1. In2Ga5P5As2 [R3m]: GFN1-xTB (tight binding) stiffness matrix element C44 29.79 GPa
2. strontium tin oxide (SrSnO₃) [Imma], Cl replacing O (Cl_O) (3-fold site), substituted fraction x = 1/24: WC calculated width of the largest electronic gap close to E_F 1.285 eV, calculated highest occupied to lowest unoccupied eigenvalue gap 0.000 eV; vs measured: undoped SrSnO3 (Pnma): band gap = 4.16 eV
3. α-cristobalite silicon dioxide (100) surface [P4₃2₁2], 5.1 Å thick film: LAK ionization potential (IP) 9.00 eV; vs measured: SiO2 (amorphous): ionisation energy = 9.4 eV
4. Co₂PdNi (11-20) surface [R-3m], 6.4 Å thick film: DFT (PBEsol) work function 4.66 eV
5. GeSb₂Se₄ [R3m], neutral Se vacancy defect (Vac_Se) (next to 3 Ge), 28-atom cell, μ_i = μ_i(pure element): PET-OMAD-S (machine-learned potential) (remark: doubtful: it includes the strain energy of another functional's geometry) ΔE_f 1.62 eV
6. MgTe [F-43m], (110) surface, 20.7 Å film: DFT (PBE) γ_surf 0.32 J/m2
7. InGaS₃ (11-20) surface [R3c], 6.4 Å thick film: PBEsol+D3 electron affinity 4.95 eV
8. Zr₂Ti₃N₅ [C2/m]: DFT (PBE) minimum distance between any two atoms 2.115 angstrom
9. PdPtSe₂S₂ [P-1]: DFT-LDA (remark: doubtful: it relaxed to a cell whose proportions differ from the given one's by over 8%) volume 19.2 Å³ per atom
10. β-manganese monoboride (001) surface, 8.1 Å thick film: rev-vdW-DF2 calculated bandgap energy 0.00 eV; vs measured: bulk MnB (Pnma): band gap = 0 eV (a metal, no gap)
11. Cd2HgZn2SeS4 [Cm]: DFT (PBEsol) heat of formation -0.58 eV/atom
12. alpha-LiH₂N, neutral N vacancy defect (Vac_N), calculated in a cell of 32 atoms: DFT (PBEsol) calculated width of the largest electronic gap close to E_F 2.726 eV, calculated highest occupied to lowest unoccupied eigenvalue gap 0.501 eV
13. InGa2Al2As5 [Cm]: PET-MAD-S 1.6 (machine-learned potential) elastic Debye temperature θ_D 320.9 K
14. Cd2SeTe [R3m], (11-20) surface, 6.7 Å film: DFT (PBE) calculated bandgap energy 1.47 eV
15. SnGeO₄ (010) surface [Cmmm], 6.6 Å thick film: DFT (PBE) (remark: doubtful: it includes the strain energy of another functional's geometry) γ_surf 0.72 J/m2
16. WSSe [R3m], isolated sheet, 5-layer: SCAN calculated bandgap energy 0.00 eV; vs measured: WSSe (R3m): optical gap = 1.77 eV (film, 1 layer, 295 K, micro-photoluminescence peak)
17. dizirconium silicide (Zr₂Si) [I4/mcm], (101) surface, 8.2 Å thick film: MACE-MPA-0 (machine-learned potential) γ_surf 1.89 J/m2
18. InAlP₂ (11-20) surface [P3m1], 10.0 Å thick film: r2SCAN meta-GGA ionization potential (IP) 5.66 eV
19. NbS2Cl2 [C2/m], neutral Nb vacancy, 30-atom cell: DFT-LDA (remark: doubtful: the moment doesn't fit the electron count, so bands are partly filled on this k-mesh) calculated width of the largest electronic gap close to E_F 0.596 eV, calculated highest occupied to lowest unoccupied eigenvalue gap 0.000 eV; vs measured: undoped NbS2Cl2 (C2/m): band gap = 1.89 eV (single crystal, 298 K, indirect, optical absorption)
20. MgZnO₂ [P3m1], neutral O vacancy defect (Vac_O) (next to 3 Mg and 1 Zn), 36-atom cell, μ_i = μ_i(pure element): MACE-MPA-0 (machine-learned potential) ΔE_f 5.90 eV
21. α-quartz GeO2 [P3221], (0001) surface, 9.6 Å film: DFT (PBE) γ_surf 0.50 J/m2
22. RuRhCo₂ (110) surface [P4/mmm], 7.4 Å thick film: optB88-vdW work function 4.78 eV
23. Hf3Zr2S9Se [Cm], P substituting for S (site 4 of 9), 1 in 18: rVV10 unit-cell parameter a 32.07 angstrom, length of lattice vector b 3.685 angstrom, lattice parameter c 5.847 angstrom, mean distance between the dopant and its 3 nearest neighbours 2.577 angstrom, volume change per atom -0.787 %
24. InGaAlAs₃ (11-20) surface [P3m1], 4.1 Å thick film: DFT (PBEsol) electron affinity 3.71 eV